How well do first-principles methods describe C8H7N3O4 (P-1)?

### Volume
| source | value | notes |
|---|---|---|
| r2SCAN+rVV10 | 9.24 Å³/atom | calculated |
| lab | 9.81 Å³/atom | 296 K, diffraction |